First-principles data

compound, symmetry, system, lab value, theory, remark, calculated bandgap [eV]
Sr2BaBN3, P4/mmm, -, -, optB88-vdW, doubtful: the gap is so narrow that the bands may be crossed or inverted, 0.14
V4O9, Pnma, -, -, HSE06, doubtful: the cell isn't fully relaxed, 0.00
C6H16Al2Cl4N2, P-1, -, -, HSE06+D3, -, 7.00
Li3BiS4, I4/mmm, -, -, PBEsol, -, 0.00
NaMoF6, Fm-3m, -, -, r2SCAN+rVV10, -, 0.00
RhCo3Ni2Ga6, I4/mmm, "+3% (110) biaxial strain, out-of-plane dimension fixed", -, HSE06, -, 0.00
Fe2Pd3Ni3, Pmmm, -2% biaxial strain in the (001) plane, -, mBEEF, -, 0.00
BaAu3Cu2, P6/mmm, -, -, HSE06, -, 0.00
BaTi2O5, Pnma, -, "BaTi2O5 (C2): optical gap 3.4 eV (roughly, at an unstated temperature, from the optical absorption edge, on a single crystal)", GW (G0W0 from r2SCAN), -, 4.85
ordered Cd0.25Hg0.25Zn0.5S, I-42m, in the MgHgZn2S4 lattice, -, HSE06, -, 2.13
Ti3Co3GeSi2, P-6, -, -, LDA (VWN), -, 0.00
Co2NiSiO4, Fmm2, -, -, r2SCAN, -, 0.20
In4Al2P5As, P3m1, on the lattice of In4Ga2P5As, -, PBEsol0, -, 2.15
Ba4Ta2O9, P63/m, -1.2% uniaxial strain parallel to [1-100], -, r2SCAN, -, 4.55
PdFe8Pt3, P2/m, -, -, HISS, doubtful: the cell isn't fully relaxed, 0.00
SrAgAsS4, I-4, in the BaAgAsS4 lattice, -, HSE06, -, 3.01
rutile tin(IV) oxide, -, -, band gap 3.5 eV (rutile), evGW@r2SCAN, "doubtful: differences from other cells or methods may come from unequal k-meshes, smearings or other settings", 3.60
Mg3ZnHg2S4Se2, P1, -, -, GW (G0W0 from r2SCAN), -, 2.80
rock-salt columbium carbide, Fm-3m, "+1.6% (110) biaxial strain, out-of-plane dimension fixed", "unstrained NbC (NaCl type, Fm-3m): band gap 0 eV (a metal, no gap)", HSE06, -, 0.00
ScInS2, R3m, -, -, HSE06, -, 0.87
icosahedral boron arsenide (B6As), -, -, band gap 3.47 eV, LDA, -, 2.69
Ca3Ta2O3Se4, P63, on the lattice of Ca3Ta2O3S4, -, PBEsol, -, 0.00
LaMoN3, Ama2, -, -, GW (G0W0 from r2SCAN), -, 1.74
FeCoPt6, I4/mmm, -, -, PBEsol+DMFT, -, 0.00
CsGaCdCl6, P312, -, -, evGW0@r2SCAN, -, 6.86
Ni5SnP, P4/mmm, -, -, HSE12s+SOC, -, 0.00
FeRu4In5, P4/mmm, on the lattice of FeCo4In5, -, PBEsol, -, 0.00
Y8Pd, P-62m, -, -, AM05, -, 0.00
corundum-type diindium trioxide, R-3c, -, optical gap 3.7 eV (corundum (α)), PBEsol, -, 1.08
FeRhPdMn, I-4m2, under 6 GPa, -, r2SCAN-L, -, 0.00
MnSn, C2/m, -, -, HSE06, -, 0.00
InGa2S3, C2/m, -, -, optPBE-vdW, -, 1.21